Computed values

r2SCAN+rVV10 run on monoclinic Mg1 N1 O2 Ta1 [No. 11] finished: ρ_calc = 7.37 g/cm³, cohesive energy = 6.50 eV per atom
VASP (PBEsol with hybrid band edges) run on CdTe-based alloy (ZnTe fraction: 50%, dopant: As, doping level: 10^18/cm³, growth temp.: 600 °C, anion share: 0.2) finished: log10 p (cm^-3) = 17.74, log10(compensating charge concentration [cm^-3]) = 17.02, solid solubility as log10(atoms/cm³) = 18.24, solute supersaturation Δμ = -0.0738 eV
GGA-PBE run on monoclinic Au13 Cs2 Cu5(001) surface [No. 12], another termination finished: surface energy = 0.4 J/m²
r²SCAN run on Li2TiO3 [Cmc21] finished: formation energy = -2.8 eV per atom [observed: Li2TiO3 (C2/c): formation enthalpy -1670.7 kJ/mol, or -2.8859 eV/atom (298.15 K)]
r²SCAN run on tetragonal Ni2 P2 Zr1 [No. 139] finished: computed electronic band gap = 0.0 eV
r2SCAN solubility by mass action in a pair-diffusion simulation run on 32 nm P-doped Si layer (1×10²¹ cm⁻³) on a substrate doped with B (5×10¹⁸ cm⁻³) after annealing at 1180 °C for 0.001 s finished: activated dopant concentration at the surface = 27.7 10¹⁹ cm⁻³
Our DFT code (PBE) run on Ag3Pd/Ag(111) surface (T = 150 °C) finished: lowest energy of exchange with the subsurface layer = -0.27 eV, energy change upon adsorption of CO = -1.20 eV, ν_C–O (on-top CO) = 2032 1/cm
r²SCAN run on monoclinic ZrAs2O7 (zirconium pyroarsenate) [No. 14] finished: computed E_g (direct) = 4.88 eV
HSE06 level and multiphonon plus radiative capture, with detailed balance run on carbon defect in Al21Ga9In6N36 finished: DLTS signal peak temperature T_p = 689 K
VASP (PBE) run on Ag on Pd(100) (substrate temperature 260 K, deposition rate 0.2 ML/s) finished: activation barrier for downward interlayer transport = 0.469 eV, log10 of the number of islands per cm² = 12.97, share of the seed surface remaining bare after 1 ML of growth = 22.1 %, share of atoms swapped into the seed layer = 0.0 %
r2SCAN+rVV10 run on tetragonal B1 Ba2 Br2 Ir2 [No. 139] finished: computed electronic band gap = 0.0 eV
r²SCAN run on hexagonal Al1 C4 Ta3 Ti2 [No. 187] finished: total magnetic moment per atom = 0.0 μB/atom
PBE segregation energy in McLean's isotherm run on copper alloyed with 0.067% zirconium and having 120 nm grains with Σ5(310) boundaries finished: intragranular solute concentration = 0.000 at%
HSE06 multiphonon and radiative capture coefficients in Shockley-Read-Hall statistics run on Ba in 8 nm of Ga18In18N36 finished: log10(τ_SRH) = -9.55 s
r2SCAN with independent particles and HSE06's gap, where absorption reaches 1 per μm run on double perovskite calcium orthotellurate, gap: HSE06, wavelength: 589, thickness: 500 (remark: by direct transitions alone, 0.51 eV above the indirect gap) finished: absorption onset (α = 1 μm⁻¹) = 5.97 eV
VASP (PBEsol) run on Si, doped with 10^18.7 cm⁻³ Ga, grown at 450 °C (remark: an upper limit) finished: log10(compensating charge concentration [cm^-3]) = 12
r2SCAN, with faces that a learned potential relaxed and DFT didn't run on tetragonal Ca2 Ir1 Mn1 Si2 [No. 115] finished: formation energy of a 5 nm nanoparticle from MLIP-relaxed slabs (no DFT relaxation) = -0.501 eV per atom
r²SCAN run on orthorhombic K2SiO3 (potassium metasilicate) [No. 63] finished: atomic volume = 17 Å^3/atom [observed: K2SiO3 (P21/c): volume 16.80 Å³/atom (diffraction)]
GGA-PBE run on film of TiN 4 nm thick with hafnium and sulfur co-segregated at its Σ5(210) grain boundaries finished: energy of solution of a Cu atom = 1.54 eV, copper migration energy = 1.53 eV, grain-boundary energy γ_GB = 0.177 J/m²
r2SCAN+rVV10 run on rhombohedral Cd1 Cl4 Li2(0001) surface [No. 166] finished: ionisation potential from a semi-local functional = 7.59 eV, electron affinity (semilocal DFT) = 4.33 eV
r²SCAN run on 1T-nickel ditelluride finished: ρ_calc = 7.43 g/cm³, cohesive energy = 3.29 eV per atom, DOS at E_F = 0.51 per eV per atom [observed: density 7.575 g/cm³ (hexagonal, 300 K)]
r²SCAN run on KBa2NbO5 [I4/mcm] finished: formation energy = -2.8 eV per atom
r²SCAN run on triclinic Al1 Nd3 O12 Ti3 [No. 1] (remark: 4f moments left out) finished: total magnetic moment per atom = 0.0 μB/atom
r²SCAN run on tetragonal B2 C1 Cu2 La1(101) surface [No. 139] finished: electron work function = 2.1 eV